Calculated properties

We ran PBE+D3(BJ) on MoSTe (R3m) and found that its mass density is 7.027 g/cm^3, its average nearest-neighbor distance ⟨d_NN⟩ is 2.515 Å, its lattice parameter a is 3.324 Å, its c-axis length is 18.94 Å and its average nearest-neighbor distance at the 3-coordinate Mo site is 2.416 Å.
We ran PET-OMAD-S (machine-learned potential) on Mg2CdIn2SiO8 (Cm) (+0.8% biaxial strain in the (001) plane) and found that its volume is 12.0 Å3/atom.
We ran HSE06 on Hf₂VTiO₈ (Pmm2) and found that its net magnetization is 0.08 μB/atom.
As measured, GaPO4 (P3121) has a band gap of 7.1 eV. When GaPO4 (C2221) is calculated with HSE06@PBE, the calculated direct band gap is 6.304 eV.
We ran GGA-PBE on WMo₂ (Fmmm) (on the lattice of NbMo2) and found that its DOS near E_F (about ±0.2 eV) is 0.564 states/eV per atom, its average v_F is 7.223 10⁵ m/s, its VRH shear modulus G is 114.4 GPa, its Young's modulus (Voigt–Reuss–Hill average) is 295.7 GPa, its Drude plasma energy ħω_p averaged over directions is 7.427 eV and its (ρλ)_avg over directions is 7.509 10⁻¹⁶ Ω m².
When Cu₂GaAlO₄ (P3̄m1) is calculated with GGA-PBE, the E_f is -1.66 eV atom⁻¹.
Experimentally, unstrained GeO2 (P42/mnm) has a volume of 9.23 Å³/atom (diffraction). When argutite (GeO₂) (-0.8% biaxial strain in the (001) plane) is calculated with LDA, the volume is 9.0 Å3/atom.
We ran HSE06 on CaSnCl4 (P4/nmm) and found that its calculated direct band gap is 4.114 eV.
When La₂TiInO₆ (P4/mmm) is calculated with vdW-DF-cx (remark: doubtful: it includes the strain energy of another functional's geometry), the E_f is -2.87 eV atom⁻¹.
When MoRe₆Co (P6̄m2) (+3% biaxial strain in the (11-20) plane) is calculated with WC (remark: doubtful: the average over energy may be far from the value at the Fermi level itself, and can even change the other way), the DOS near E_F (about ±0.2 eV) is 0.928 states/eV per atom.
We ran PBE+D3(BJ) on cinnabar-type HgSe (-0.5% biaxial strain in the (0001) plane) and found that its elastic strain energy is 0.182 meV atom⁻¹ and its ⟨σ_∥⟩ (tension positive) is -0.204 GPa.
We ran PBE+D3(BJ) on TiSSe (P3m1) and found that its DOS near E_F (about ±0.2 eV) is 0.251 states/eV per atom, its average v_F is 3.654 10⁵ m/s, its VRH shear modulus G is 30.64 GPa, its Young's modulus (Voigt–Reuss–Hill average) is 73.88 GPa, its C11 is 125.2 GPa and its C12 is 26.69 GPa.